We ran r²SCAN on LiPbB5O10 (P21/c) and found that its volume is 9 Å³/atom. When ZrRh (Cmcm) is calculated with r²SCAN, the volume is 18 Å³/atom. In experiments on ZrRh (Pm-3m), the volume is 17.89 Å³/atom (diffraction). We ran r²SCAN on TlVO3 (Pnma) and found that its volume is 18 Å³/atom. We ran r²SCAN on BiRhWO6 (P3) and found that its volume is 13 Å³/atom. We ran PBEsol on epsilon-iron monosilicide (P213) and found that its volume is 11 Å³/atom. When Mg2Nb2O7 (P1) (NM calculation) is calculated with r2SCANh, the volume is 13 Å³/atom. We ran r2SCAN+rVV10 on BiCdO2Br (P4mm) and found that its volume is 21 Å³/atom. We ran r²SCAN on Mg2TaN3 (Fddd) and found that its volume is 10 Å³/atom.